We ran vdW-DF2 on Cu1 Rh1 in P4/mmm and found that its atomic volume is 15 Å^3/atom.
When BiSbOS2 in Ima2 is calculated with PBEsol, the atomic volume is 21 Å^3/atom.
We ran PBEsol on As2 Nb5 P4 Ta1 in Imm2 and found that its atomic volume is 16 Å^3/atom.
We ran PET-MAD-S 1.6 (machine-learned potential) on Cd3 Mg2 S1 Se4 in R3m (+1.5% biaxial strain in (0001), no Poisson relaxation) and found that its strain energy is 4.265 meV/atom and its mean in-plane normal stress in the tension-positive convention is 1.634 GPa.
We ran PET-MAD-S 1.6 (machine-learned potential) on As1 Ga1 In2 P2 in Imm2 and found that its ΔE<sub>f</sub> is -0.4 eV atom⁻¹.
When Nb1 Rh3 in Pm-3m (under biaxial strain of -3% in the (110) plane) is calculated with r²SCAN, the electronic density of states near the Fermi level (within about 0.2 eV) is 0.514 states/eV per atom, the average v<sub>F</sub> is 5.632 10⁵ m/s, the strain energy is 49.14 meV/atom and the mean in-plane normal stress in the tension-positive convention is -18.78 GPa.
When Br3 Cl3 S1 Tl2 in Fmm2 is calculated with LC-ωPBE, the atomic volume is 29 Å^3/atom.
When ordered Sn<sub>0.2</sub>Si<sub>0.3</sub>Ge<sub>0.5</sub> in R3m is calculated with r²SCAN (remark: doubtful: the gap is so narrow that the bands may be crossed or inverted), the calculated energy gap is 0.0 eV.
We ran r2SCAN+SOC on In2 Ni3 Ti1 in P4/mmm and found that its electronic density of states near the Fermi level (within about 0.2 eV) is 0.354 states/eV per atom.
We ran r2SCAN+D3(BJ) on Au1 Ba1 Cu1 F6 in C2 and found that its orientationally averaged effective hole mass (harmonic average) is 1.806 m_0 and its maximum site-projected spin moment is 0.671 μ_B.
We ran PET-MAD-S 1.6 (machine-learned potential) on Al1 Cu4 Y1 in F-43m and found that its ΔE<sub>f</sub> is -0.3 eV atom⁻¹.
We ran PET-OMat-S (machine-learned potential) on Al1 Ru1 Ta1 in Imma and found that its lowest optical phonon frequency at Γ (imaginary shown as negative) is -88.95 cm^-1.
When zircon-type hafnium(IV) silicate is calculated with RS-DDH+SOC, the calculated energy gap is 8.2 eV. As measured, HfSiO4 (amorphous) has a band gap of 6.0 eV.
We ran HSE06 on Se4 Te2 Ti1 W2 in P3m1 and found that its electronic density of states near the Fermi level (within about 0.2 eV) is 0.194 states/eV per atom.
When Cu4TiTe3S in Cm is calculated with HSE06, the average bond length from S to its 5 closest atoms is 2.337 angstrom and the average bond length from Te to its 5 closest atoms is 2.625 angstrom.
We ran MS-B86bl on Hf1 N4 Nb2 W1 in Pmm2 and found that its electronic density of states near the Fermi level (within about 0.2 eV) is 0.202 states/eV per atom.
When Cs1 Rb1 Se4 Y2 in P-6m2 is calculated with PBEsol, the long-wavelength index of refraction (isotropic average) is 2.397 and the Δn (n<sub>e</sub> − n<sub>o</sub>) is -0.238.
We ran r2SCAN+SOC on In3Al2GaP5Bi in Cm and found that its calculated energy gap is 0.2 eV.
When Au3 Rb1 S2 in P-3m1 is calculated with HSE06, the calculated direct band gap is 3.240 eV.
When C1 Ge5 in P2<sub>1</sub> (uniaxial [010] strain of +1.5%) is calculated with r²SCAN, the calculated energy gap is 0.0 eV.
When gold (uniaxial [110] strain of +3%) is calculated with PBEsol, the room-temperature resistivity is 2 micro-ohm cm. In experiments on unstrained Au (Fm-3m), the resistivity is 2.214 μΩ cm (polycrystal, 293 K, handbook value).
When ordered Sn<sub>0.375</sub>Si<sub>0.125</sub>Ge<sub>0.5</sub> in Pmm2 is calculated with r²SCAN, the lowest optical phonon frequency at Γ (imaginary shown as negative) is 42.91 cm^-1.
We ran r²SCAN on K1 Sb1 Te2 in R3m and found that its atomic volume is 36 Å^3/atom.
When ordered CdSe<sub>0.4</sub>Te<sub>0.6</sub> in R3m is calculated with PBEsol, the lowest optical phonon frequency at Γ (imaginary shown as negative) is 19.19 cm^-1, the orientation-averaged phonon thermal conductivity at 300 K is 3.892 W/m-K, the phonon thermal conductivity perpendicular to the c-axis at 300 K is 3.981 W/m-K, the c-axis κ<sub>lat</sub> at 300 K is 3.713 W/m-K and the Tr(κ<sub>L</sub>)/3 at 300 K with zero isotopic mass variance is 3.941 W/m-K.